Calculated properties

| crystal | space group | functional | result | observed |
|---|---|---|---|---|
| CdMnS2 | P3m1 | r2SCAN | stabilization energy of the most stable spin configuration found, collinear or not, relative to the trial's own configuration 10.8 meV per magnetic atom; energy gain of noncollinear order at fixed geometry 10.1 meV per magnetic atom; angle between the closest noncollinear magnetic moments 120 °; stabilisation energy of non-collinear magnetic order with respect to the lowest-energy collinear order 9.4 meV per magnetic atom; E(lowest coplanar or collinear) − E(noncoplanar) 0.0 meV per magnetic atom; E_FM − E_min (minimum over collinear and non-collinear orders) 92 meV per magnetic atom | - |
| Mg2SiS4 | Pmn21 | r2SCAN | magnetic moment 0.0 Bohr magnetons per atom | - |
| monoclinic SnTc2O6 | #12 | r2SCAN | magnetic moment 0.0 Bohr magnetons per atom | - |
| trigonal Mg2ZnP2 | #156 | r2SCAN | r2SCAN electronic dielectric constant 9.28 | - |
| full-Heusler LuPd2Pb | - | r2SCAN | E_form -0.7 eV per atom | - |
| FeB-type lanthanum monosilicide | - | r2SCAN | theoretical density 5.35 g/cm³; cohesive energy of the solid 5.10 eV per atom | density = 5.386 g/cm³ (orthorhombic, X-ray density) |
| orthorhombic Fe3Pd2Pt | #47 | r2SCAN | theoretical density 11.56 g/cm³; decomposition energy ΔE_d (compound minus competing phases) 52 meV per atom; cohesive energy of the solid 4.80 eV per atom; DOS at the Fermi level 0.73 per eV per atom | - |
| hexagonal LaRu2Ga3 | #191 | PBE | E_form -0.4 eV per atom | - |
| cubic CaHfF6 | - | PBE0 | theoretical bandgap 10.3 eV | - |
| monoclinic disodium dichromate | #5 | PBE | magnetic moment 0.0 Bohr magnetons per atom | - |
| rhombohedral MgVO3 | #161 | r2SCAN | volume 10 Å³/atom | MgVO3 (Cmmm): volume = 13.88 Å³/atom (diffraction) |
| tetragonal lutetium oxychloride | #129 | r2SCAN | E_form -3.3 eV per atom | LuOCl (R-3m): formation enthalpy = -987.3 kJ/mol (solution calorimetry in 1.000 N HCl) |